Simulation summary

Q: What does PBEsol give for the (100) surface of Pt2GeSi (Pmn21) (7.3 Å film)?
A: The average DOS within approximately ±0.2 eV of the Fermi level is 0.438 states/eV per atom.

Q: What does optB88-vdW give for an atomically thin sheet of ZrSe<sub>3</sub> (P2<sub>1</sub>/m) (1 layer thick)?
A: The E<sub>vac</sub> − E<sub>VBM</sub> is 5.42 eV.

Q: What does r2SCAN give for a (010)-oriented Al<sub>3</sub>Ni surface (P2<sub>1</sub>/m) (4.3 Å thick film) (remark: doubtful: it includes the strain energy of another functional's geometry)?
A: The surface energy γ is 1.40 J m⁻².

Q: What does PBE give for a (11-20)-oriented GaInTe<sub>2</sub> surface (R-3m) (8.6 Å thick film)?
A: The EA is 4.83 eV.

Q: What does PBEsol give for a (110)-oriented NbN surface (I4<sub>1</sub>md) (5.1 Å thick film)?
A: The mean nearest-neighbor separation is 2.111 angstrom, the film thickness (nucleus to nucleus) is 3.985 angstrom and the shortest nearest-neighbor distance is 2.090 angstrom.

Task: estimate the PET-OMat-S (machine-learned potential) result for chalcopyrite GaAgTe<sub>2</sub>.
Answer: ΔE<sub>f</sub> -0.29 eV atom⁻¹
In experiments on it, the formation enthalpy is -119.6 kJ/mol (298 K, EMF).

Q: What does HSE06@PBE give for a (10-10) thin film of ZnTe (t ≈ 11 Å, outermost Te atoms replaced with Se)?
A: The calculated direct gap E<sub>g</sub>,dir is 2.196 eV.

Q: What does PBE give for a neutral vacancy on the strontium sublattice in rock-salt SrSe (Fm-3m) (32-atom supercell) (remark: doubtful: the moment doesn't fit the electron count, so bands are partly filled on this k-mesh)?
A: The total magnetization of the cell is 1.733 μ_B and the largest atomic spin magnetic moment is 0.154 μ_B.

Q: What does r2SCAN give for a (111)-oriented bcc Cr surface (6.5 Å thick film)?
A: The average DOS within approximately ±0.2 eV of the Fermi level is 1.277 states/eV per atom.

Task: estimate the r2SCAN result for a neutral vacancy on the antimony sublattice in ullmannite-type NiSbSe (24-atom supercell).
Answer: average DOS within approximately ±0.4 eV of the Fermi level 0.524 states/eV per atom

Task: estimate the rev-vdW-DF2 result for a sheet of In2GaSeS3 (P3m1) (1 layer).
Answer: average DOS within approximately ±0.2 eV of the Fermi level 0.424 states/eV per atom

Q: What does PBE give for Al<sub>2</sub>InSc<sub>2</sub>N<sub>5</sub> (C2/m)?
A: The calculated band gap is 1.19 eV.

Q: What does HSE06@PBE give for the (110) surface of SiO2 (C2221) (12.9 Å film)?
A: The calculated direct gap E<sub>g</sub>,dir is 4.165 eV.
Experiment gives bulk SiO2 (P42/mnm) an optical gap of 8.75 eV (single crystal, 290 K, optical absorption threshold).

Task: estimate the SevenNet-l3i5 (machine-learned potential) result for tantalum incorporated on the niobium sublattice in W<sub>2</sub>NbCN<sub>2</sub> (P3m1) (1 out of 4).
Answer: substitutional energy -0.13 eV

Q: What does r2SCAN give for a (100)-oriented WMoSi<sub>4</sub> surface (Cmmm) (9.0 Å thick film)?
A: The average DOS within approximately ±0.2 eV of the Fermi level is 0.405 states/eV per atom.

Q: What does SevenNet-0 (machine-learned potential) give for a neutral vacancy on the chlorine sublattice in rock-salt KCl (Fm-3m) (32-atom supercell, Cl-rich conditions)?
A: The energy of formation is 2.65 eV.

Q: What does r2SCAN+rVV10 give for neutral niobium on the molybdenum site in MoNbC<sub>2</sub> (P-3m1) (36-atom supercell, referenced to the pure elements) (remark: doubtful: it includes the strain energy of another functional's geometry)?
A: The energy of formation is -0.55 eV.

Task: estimate the PBEsol result for a (100)-oriented CoRh surface (C2/m) (8.3 Å thick film).
Answer: mean nearest-neighbor separation 2.469 angstrom, film thickness (nucleus to nucleus) 6.309 angstrom and shortest nearest-neighbor distance 2.421 angstrom

Q: What does PET-OMAD-S (machine-learned potential) give for a (010)-oriented NbSb<sub>2</sub> surface (C2/m) (5.4 Å thick film)?
A: The surface energy γ is 1.31 J m⁻².

Task: estimate the PBEsol result for the (111) surface of L12 Pt3Zn (Pm-3m) (6.7 Å film).
Answer: average DOS within approximately ±0.2 eV of the Fermi level 0.988 states/eV per atom

Task: estimate the PBEsol result for PbCu<sub>15</sub>Ag<sub>2</sub>N<sub>6</sub> (C2/m).
Answer: lattice parameter a 10.86 angstrom, b-axis lattice constant 7.903 angstrom and c lattice constant 8.902 angstrom

Task: estimate the HSE06 result for an atomically thin sheet of MoSTe (R3m) (1 layer thick) (remark: doubtful).
Answer: E<sub>vac</sub> − E<sub>VBM</sub> 6.32 eV

Task: estimate the PBEsol result for HfTiSi4 (F222).
Answer: average DOS within approximately ±0.2 eV of the Fermi level 0.345 states/eV per atom

Task: estimate the PBE result for a neutral B interstitial in TaNbN2 (P-3m1) (under +1.2% of biaxial strain in the (0001) plane, 32-atom cell, from the pure elements).
Answer: energy of formation 3.77 eV